Calculated properties

## Pd4Pt5Ge4 (space group I4/m)
DFT (r2SCAN) results
quadrupole coupling size (Ge): 19.9 MHz
highest NQR line (Ge): 3.23 MHz

## Sn2AlZr6 (space group #189)
DFT (r2SCAN) results
resistivity times mean free path along worst axis: 48.1 ×10⁻¹⁶ Ω m²

## Ca4SbAsI2 (space group #10)
r²SCAN+rVV10 shifted to the HSE06 gap results
refractive index at long wavelengths: 2.46
electronic permittivity: 6.07
refractive index at 589 nm: 2.80
birefringence at long wavelengths: 0.041
birefringence at 589 nm: 0.147
onset of direct absorption at 1 per μm: 2.19 eV

## UAuFrTe3 (space group #63)
r²SCAN+rVV10 results
energy above hull: 0.0 meV/atom
density: 8.01 g/cm³

## Ni2MnLa (space group #166)
DFT (r2SCAN) results
formation energy: -0.25 eV per atom

## GaCuPdNi (space group #216)
DFT (r2SCAN) results
colour CIELAB (L*): 79
colour CIELAB (a*): -3
colour CIELAB (b*): 4
colour CIELAB (C*): 5

## SbOF (space group #14)
hybrid DFT (HSE06) results
calculated least direct gap: 4.51 eV
calculated band gap with spin-orbit coupling: 4.34 eV
calculated least direct gap with spin-orbit coupling: 4.43 eV

## Fe4NbZr5 (space group #123)
DFT (r2SCAN) results
calculated band gap: 0.00 eV

## HfTiAg2 (space group P4mm)
DFT (r2SCAN) results
log moment slope with log volume: 5.72
hydrostatic bulk modulus: 120 GPa

## BaAg4As3 (space group P4/mmm)
DFT (r2SCAN) results
mean interband ε2 from 800 to 2500 nm: 11

## IrRhNi (space group #44)
DFT (r2SCAN) results
absorption of a small sphere in water (400 to 700 nm): 7.7 μm²/μm³
absorption of a small sphere in water (700 to 1350 nm): 1.7 μm²/μm³

## Cu4Tb3Si4 (space group #71)
DFT (r2SCAN) results
mean interband ε2 from 800 to 2500 nm: 19

## Al2AuPtTi2 (space group #187)
DFT (r2SCAN) results
mean spins with what they induce (Ti): 0.88 μB

## GeTa3(PO4)6 (space group R3)
DFT (r2SCAN) results
electrons per atom (filled shells, Ge 4s): 0.6
band centre from the valence band top (filled shells, Ge 4s): -14.13 eV
electrons per atom (filled shells, Ge 4p): 0.8
band centre from the valence band top (filled shells, Ge 4p): -10.17 eV
electrons per atom (filled shells, Ta 5d): 2.2
band centre from the valence band top (filled shells, Ta 5d): -7.82 eV

## ZnCo5Mn4 (space group #123)
DFT (r2SCAN) results
resistivity times mean free path along worst axis: 220 ×10⁻¹⁶ Ω m²

## Ga3PtY3 (space group #12)
DFT (r2SCAN) results
mean Bader charge (Y): 1.65 e
mean Bader charge (Pt): -1.84 e
mean Bader charge (Ga): -1.04 e

## CoPt5 (space group C2/m)
DFT (r2SCAN) results
plasma frequency: 6.32 eV
rms Fermi velocity: 5.22 ×10⁵ m/s
resistivity times mean free path: 7.27 ×10⁻¹⁶ Ω m²
lowest plasma frequency: 5.36 eV
highest plasma frequency: 7.26 eV
resistivity times mean free path along best axis: 5.54 ×10⁻¹⁶ Ω m²

## Sc3ZnGa2 (space group P-3m1)
DFT (r2SCAN) results
plasma frequency: 3.06 eV
rms Fermi velocity: 3.55 ×10⁵ m/s
resistivity times mean free path: 21.5 ×10⁻¹⁶ Ω m²
lowest plasma frequency: 2.95 eV
highest plasma frequency: 3.26 eV
resistivity times mean free path along best axis: 20.1 ×10⁻¹⁶ Ω m²

## RaAtBr (space group #62)
r²SCAN+rVV10 results
energy above hull: 0.0 meV/atom
density: 6.99 g/cm³
formation energy with spin-orbit coupling: -2.124 eV/atom

## Co5MgY12 (space group #71)
DFT (r2SCAN) results
states at the Fermi level per eV per atom of its element (Y 4d): 0.74
states at the Fermi level per eV per atom of its element (Co 3d): 0.43

## RuRhO4 (space group #109)
DFT (r2SCAN) results
states at the Fermi level: 0.41 per eV per atom

## In2S3 (space group Cc)
r²SCAN+rVV10 results
shear modulus: 14.6 GPa
Young's modulus: 37.6 GPa
Poisson ratio: 0.29
density: 4.18 g/cm³
hydrostatic bulk modulus: 28.8 GPa
universal anisotropy index: 2.0
lab value: In2S3 (I41/amd): bulk modulus = 57 GPa (powder, 300 K, synchrotron X-ray diffraction in a diamond anvil cell); In2S3 (β, I41/amd): density = 4.63 g/cm³ (300 K)

## CuNiBaSb2 (space group #119)
DFT (r2SCAN) results
reflectance (450 nm): 36 %
reflectance (550 nm): 39 %
reflectance (633 nm): 48 %
reflectance (650 nm): 50 %

## Li3CuO2 (space group Ibam)
DFT (r2SCAN) results
volume: 9.1 Å³ per atom

## CrMgSc2C (space group #123)
DFT (r2SCAN) results
permittivity at 633 nm (ε1): 5.1
permittivity at 633 nm (ε2): 17

## Sn2OF5 (space group #12)
DFT (r2SCAN) results
electron effective mass: 0.51 electron masses

## In4YSrO8 (space group #160)
DFT (r2SCAN) results
mean Bader basin volume (Sr): 18.7 Å³
mean Bader basin volume (Y): 12.5 Å³
mean Bader basin volume (In): 14.4 Å³
mean Bader basin volume (O): 15.3 Å³

## SnCaSr (space group #11)
hybrid DFT (HSE06) results
calculated band gap: 0.70 eV

## PuIBrCl (space group #44)
r²SCAN+rVV10 results
magnetic moment: 1.25 μB per atom

## CrInMnS4 (space group #74)
DFT (r2SCAN) results
field gradient Vzz (Mn): 1.13 ×10²¹ V/m²
field gradient's asymmetry (Mn): 0.28
quadrupole coupling size (Mn): 9.02 MHz
highest NQR line (Mn): 2.66 MHz
field gradient Vzz (In): 2.68 ×10²¹ V/m²
field gradient's asymmetry (In): 0.59

## NiCo2Fe8 (space group #12)
DFT (r2SCAN) results
states at the Fermi level: 0.48 per eV per atom

## Au5AgGe (space group #123)
DFT (r2SCAN) results
absorption of a small sphere in water (400 to 700 nm): 23 μm²/μm³
absorption of a small sphere in water (700 to 1350 nm): 3.2 μm²/μm³